Computed values

r2SCAN meta-GGA run on ordered Hf0.25Ti0.75Si [Pmmm, No. 47], -1% uniaxial deformation along [100] finished: N(E) within ~0.2 eV of EF = 0.538 states/eV per atom, strain-induced change in total energy = 0.668 meV per atom, axial stress under uniaxial loading (tensile positive) = -1.400 GPa
GGA-PBEsol run on Mn3Mo [Cmcm, No. 63] finished: enthalpy of formation = 0.08 eV/atom
HISS run on Ti3V3Ir2 [R32] finished: N(E) within ~0.2 eV of EF = 0.549 states/eV per atom
r2SCAN meta-GGA run on Pd3Si4 [C2/m, No. 12], +2% isotropic strain within the (001) plane (remark: doubtful) finished: strain-induced change in total energy = 6.249 meV per atom
MN12-SX run on Pb2Zr3O8 [C2/m], +0.5% biaxial strain in the (010) plane finished: theoretical smallest direct gap = 4.756 eV
PBEsol+D3(BJ) run on rhombohedral lanthanum aluminum oxide [R-3c, No. 167], -1% isotropic strain within the (10-10) plane finished: theoretical smallest direct gap = 3.649 eV; vs observed: unstrained LaAlO3 (perovskite, R-3c): band gap 5.6 eV
PET-OMat-S (machine-learned potential) run on PtLa [P63/mmc, No. 194] finished: V/N = 27.0 A^3/atom
EV93 run on SrAl2O4 [P21/m] finished: theoretical band gap = 5.29 eV; vs observed: SrAl2O4 (P21): optical gap 6.5 eV (onset of fundamental absorption in VUV spectra)
GGA-PBEsol run on ZrIr2Pt [P4/mmm] finished: bulk elastic modulus = 285 GPa
GGA-PBEsol run on Zn2Os4HfGe [P4/mmm, No. 123] (remark: without LO-TO splitting) finished: top zone-centre optical mode = 259 cm^-1
HSE12s run on magnesium dichloride, 2D sheet, biaxial strain ε∥ = -0.5% (remark: without LO-TO splitting) finished: top zone-centre optical mode = 407 cm^-1
MACE-MPA-0 (machine-learned potential) run on TaPd6Ni2 [C2/m] finished: V/N = 14.6 A^3/atom
HSE06 hybrid DFT run on Tl2GeClBr3 [Immm, No. 71] finished: theoretical smallest direct gap = 1.576 eV, median optical excitation energy = 5.467 eV
GGA-PBEsol run on PbHgS2 [P4/mmm] finished: bulk elastic modulus = 67 GPa
HSE06 hybrid DFT run on Al2In4NAs5 [Pm, No. 6] (remark: doubtful: it includes the strain energy of another functional's geometry) finished: enthalpy of formation = -0.29 eV/atom
HSE06 hybrid DFT run on ordered Sn0.25Ge0.5Si0.25Se2 [P-4, No. 81], -1% isotropic strain within the (100) plane finished: V/N = 28.8 A^3/atom
PBEsol+U run on SnMnTl2Te4 [I-42m, No. 121], +2% isotropic strain within the (001) plane finished: largest local magnetic moment (spin contribution) = 4.565 Bohr magnetons
DFT-LDA run on AsAlNSb [P3m1, No. 156], using the InAlNSb cell parameters finished: N(E) within ~0.2 eV of EF = 0.335 states/eV per atom
HSE06 hybrid DFT run on Ga2ZnIr2Co2Fe [P-4m2, No. 115] finished: net magnetization = 0.80 μ_B/atom
GGA-PBEsol run on InTa2 [I4/mmm, No. 139] finished: bulk elastic modulus = 158 GPa
r2SCAN+D4 run on C8O4S2 [Pnnm, No. 58] finished: lowest zone-center optical phonon frequency (negative if imaginary) = 33.40 cm^-1, orientationally averaged electronic relative permittivity εr,∞ = 3.451, mean long-wavelength refractive index = 1.858
HSEsol run on Mo2ReSnS8 [Pmm2], Pmm2 order with 0% unlike pairs finished: theoretical band gap = 0.00 eV
r2SCAN meta-GGA run on Bi2Mn6P [P-62m, No. 189], opposite spins on successive (0001) layers finished: N(E) within ~0.2 eV of EF = 0.679 states/eV per atom, spin polarization near the Fermi level = 3.92 %, largest local magnetic moment (spin contribution) = 4.137 Bohr magnetons
MACE-MPA-0 (machine-learned potential) run on Co5Mo [Cmmm, No. 65], -3% isotropic strain within the (100) plane finished: strain-induced change in total energy = 24.75 meV per atom, average in-plane stress (σxx + σyy)/2 (tensile > 0) = -12.69 GPa
r2SCAN meta-GGA run on lanthanum cobalt oxide [P4/mbm, No. 127] finished: crystallographic density Dx = 7.415 g/cm³, mean NN distance = 2.036 Å, lattice parameter along the a axis = 5.362 Å, c-axis lattice parameter = 3.829 Å, mean bond length between the Co site and its 6 nearest neighbours = 1.912 Å; vs observed: LaCoO3 (perovskite, R-3c): density 7.3 g/cm³ (from unit-cell volume)
HISS run on Y6NiGe2 [P-62m], -2% biaxial strain in the (10-10) plane finished: N(E) within ~0.2 eV of EF = 1.040 states/eV per atom
PET-OMat-S (machine-learned potential) run on TaNb5C3N3 [P3m1, No. 156] finished: enthalpy of formation = -0.71 eV/atom
HSE06+D3 run on CCl2F3I [Cmce, No. 64] finished: V/N = 22.2 A^3/atom
DFT-LDA run on calcium dihydride [P4/nmm, No. 129] finished: V/N = 11.2 A^3/atom; vs observed: CaH2 (Pnma): volume 11.98 Å³/atom (diffraction)
MGGAC run on Pt2CoSc3 [P4/mmm, No. 123] finished: net magnetization = 0.15 μ_B/atom
OFR2 run on Al2Zr2TeSe [P4mm], +2% biaxial strain in the (110) plane finished: theoretical band gap = 0.00 eV
DFT-LDA run on Cu2NiBa [R3m, No. 160] (remark: doubtful: it includes the strain energy of another functional's geometry) finished: enthalpy of formation = 0.01 eV/atom